{"formula": "MgYScAl intermetallic", "sg": "F-43m", "xc": "PET-OMAD-S (machine-learned potential)", "energy of formation [eV per atom]": -0.3}
{"formula": "Fe4ZnGa", "sg": "C2/m", "xc": "PET-OMat-S (machine-learned potential)", "energy of formation [eV per atom]": -0.1}
{"formula": "ScZrPtPd intermetallic", "sg": "F-43m", "xc": "MS1", "remark": "doubtful: it includes the strain energy of another functional's geometry", "energy of formation [eV per atom]": -1.0}
{"formula": "YAu2Ga2 intermetallic", "sg": "I4/mmm", "xc": "DFT-r2SCAN", "energy of formation [eV per atom]": -0.7}
{"formula": "Zr4Si5Ge3", "sg": "Cm", "xc": "DFT-PBEsol", "energy of formation [eV per atom]": -0.7}
{"formula": "Mg3HgTeSe3", "sg": "R3m", "xc": "mBEEF", "energy of formation [eV per atom]": -1.0}
{"formula": "CaH4O2Cl2", "sg": "C2/m", "xc": "DFT-PBEsol", "energy of formation [eV per atom]": -1.6, "observed": "CaH4O2Cl2 (Pbcn): formation enthalpy -1403 kJ/mol"}
{"formula": "Zr4CN3", "sg": "P-3m1", "xc": "DFT-r2SCAN", "energy of formation [eV per atom]": -1.6}
{"formula": "ReMo2WB8", "sg": "Pm", "xc": "RPA@r²SCAN", "energy of formation [eV per atom]": -0.3}
{"formula": "Hg4ZnSe2Te3", "sg": "Imm2", "xc": "DFT-r2SCAN", "energy of formation [eV per atom]": -0.3}
{"formula": "Ag3AuS2", "sg": "Ibam", "xc": "MS1", "remark": "doubtful: it includes the strain energy of another functional's geometry", "energy of formation [eV per atom]": 0.0}
{"formula": "Pt3Cu4 intermetallic", "sg": "R3", "xc": "PET-MAD-S 1.6 (machine-learned potential)", "energy of formation [eV per atom]": -0.1}